DFT results

Compound	Space group	System	Theory	Result	experimental value
Pd3In3Sn2	No. 160	-	DFT-PBE	density 8.304 g/cm³; mean distance to the nearest neighbour 2.812 Å; lattice constant a 4.532 Å; lattice constant c 30.40 Å; mean distance from the In site to its first shell of neighbours 3.371 Å	-
Ag6NAs	No. 187	-	DFT-PBEsol	density 9.277 g/cm³; mean distance to the nearest neighbour 2.460 Å; lattice constant a 4.437 Å; lattice constant c 7.727 Å; mean distance from the Ag site to its first shell of neighbours 2.740 Å	-
SrPb3	Pm-3m	-1% biaxial strain in the (001) plane	DFT-r2SCAN	density 9.456 g/cm³; mean distance to the nearest neighbour 3.506 Å; shortest distance from Pb to its first shell of neighbours 3.506 Å; longest distance from Pb to its first shell of neighbours 3.544 Å; strain normal to the (001) plane 1.130 %	-
CoRh	No. 187	-	DFT-PBE	density 10.45 g/cm³; mean distance to the nearest neighbour 2.602 Å; lattice constant a 2.659 Å; lattice constant c 4.203 Å; mean distance from the Rh site to its 12 nearest neighbours 2.631 Å	-
ZrHfCN	No. 123	-	DFT-PBEsol	density 10.22 g/cm³; mean distance to the nearest neighbour 2.290 Å; lattice constant a 3.238 Å; lattice constant c 4.584 Å; mean distance from the Zr site to its 6 nearest neighbours 2.290 Å	-
ordered Sn0.5Ge0.5	No. 216	-	DFT-PBE	density 5.318 g/cm³; mean distance to the nearest neighbour 2.687 Å; lattice constant a 6.206 Å; shortest distance from Sn to another atom 2.687 Å	-
PbTiO2Te	No. 99	-	DFT-PBEsol	density 7.198 g/cm³; mean distance to the nearest neighbour 2.215 Å; lattice constant a 3.868 Å; lattice constant c 6.394 Å; mean distance from the Te site to its first shell of neighbours 2.600 Å	-
ordered Ge0.125Sn0.875	No. 215	uniaxial strain ∥ [110]: -0.8%	DFT-r2SCAN	density 5.593 g/cm³; mean distance to the nearest neighbour 2.745 Å; shortest distance from Ge to its first shell of neighbours 2.697 Å; longest distance from Ge to its first shell of neighbours 2.703 Å; mean transverse strain 0.189 %	-
Cd2SeSO8	No. 38	-	DFT-PBEsol	density 4.686 g/cm³; mean distance to the nearest neighbour 1.684 Å; lattice constant a 7.178 Å; lattice constant b 5.493 Å; lattice constant c 8.337 Å; mean distance from the Cd site to its 6 nearest neighbours 2.292 Å	-
Ga2AlNAs2	No. 44	-	DFT-PBE	density 4.886 g/cm³; mean distance to the nearest neighbour 2.243 Å; lattice constant a 3.743 Å; lattice constant b 3.833 Å; lattice constant c 15.65 Å; mean distance from the N site to its 4 nearest neighbours 2.097 Å	-
AlB2-type HfB2	No. 191	-	DFT-PBE	density 11.12 g/cm³; mean distance to the nearest neighbour 2.050 Å; lattice constant a 3.146 Å; lattice constant c 3.485 Å; mean distance from the Hf site to its 12 nearest neighbours 2.517 Å	density 11.19 g/cm³, a = 3.14, c = 3.48 Å (powder)
ordered Mg0.5Zn0.5S	No. 115	-	DFT-PBE	density 2.954 g/cm³; mean distance to the nearest neighbour 2.395 Å; lattice constant a 3.936 Å; lattice constant c 5.581 Å; mean distance from the S site to its 4 nearest neighbours 2.413 Å	-
ZrSSe	No. 156	-	PBE+D3(BJ)	density 4.855 g/cm³; mean distance to the nearest neighbour 2.607 Å; lattice constant a 3.684 Å; lattice constant c 29.42 Å; mean distance from the Zr site to its 6 nearest neighbours 2.621 Å	-
TiCrC2	No. 227	-	DFT-PBE	density 5.542 g/cm³; mean distance to the nearest neighbour 2.083 Å; lattice constant a 8.406 Å	-
CaAl2HfO6	I-42m	-	DFT-PBEsol	density 6.313 g/cm³; mean distance to the nearest neighbour 1.947 Å; lattice constant a 5.128 Å; lattice constant c 7.373 Å; mean distance from the Ca site to its 20 nearest neighbours 2.830 Å	-
LaFe2Ge2	I4/mmm	-	DFT-r2SCAN	density 7.668 g/cm³; mean distance to the nearest neighbour 2.510 Å; lattice constant a 4.122 Å; lattice constant c 10.09 Å; mean distance from the Fe site to its 4 nearest neighbours 2.323 Å	a = 4.11, c = 10.581 Å (CeAl2Ga2 type)
GaN	R-3m	-	DFT-PBEsol	density 5.860 g/cm³; mean distance to the nearest neighbour 1.744 Å; lattice constant a 3.147 Å; lattice constant c 16.60 Å; mean distance from the N site to its 4 nearest neighbours 1.863 Å	GaN (hexagonal, P63mc): density 6.1 g/cm³ (293 K)
HfSSe	No. 186	-	PBE+D3(BJ)	density 7.017 g/cm³; mean distance to the nearest neighbour 2.601 Å; lattice constant a 3.574 Å; lattice constant c 12.39 Å; mean distance from the Hf site to its 6 nearest neighbours 2.625 Å	-
ordered Mg0.5Hg0.5Te	No. 227	-	DFT-r2SCAN	density 7.187 g/cm³; mean distance to the nearest neighbour 3.003 Å; lattice constant a 12.11 Å	-
Rb2Ag2Ti2PN3	No. 42	-	DFT-PBEsol	density 4.531 g/cm³; mean distance to the nearest neighbour 2.264 Å; lattice constant a 7.645 Å; lattice constant b 7.711 Å; lattice constant c 13.81 Å; mean distance from the Ag site to its 4 nearest neighbours 2.224 Å	-
ordered Ga0.5Al1.5O3	No. 155	-	DFT-PBEsol	density 4.627 g/cm³; mean distance to the nearest neighbour 1.870 Å; lattice constant a 4.832 Å; lattice constant c 26.27 Å	-
PbTaNb2O6	No. 38	-	DFT (LDA)	density 8.953 g/cm³; mean distance to the nearest neighbour 2.051 Å; lattice constant a 2.846 Å; lattice constant b 11.93 Å; lattice constant c 7.319 Å; mean distance from the Pb site to its 12 nearest neighbours 2.831 Å	-
In2NP	No. 164	-	rev-vdW-DF2	density 6.707 g/cm³; mean distance to the nearest neighbour 2.507 Å; lattice constant a 3.435 Å; lattice constant c 6.654 Å; mean distance from the In site to its 3 nearest neighbours 2.416 Å	-
Cs2Ge2Cl3I3	No. 115	-	DFT-PBEsol	density 4.302 g/cm³; mean distance to the nearest neighbour 2.961 Å; lattice constant a 5.582 Å; lattice constant c 11.12 Å; mean distance from the Ge site to its 6 nearest neighbours 2.789 Å	-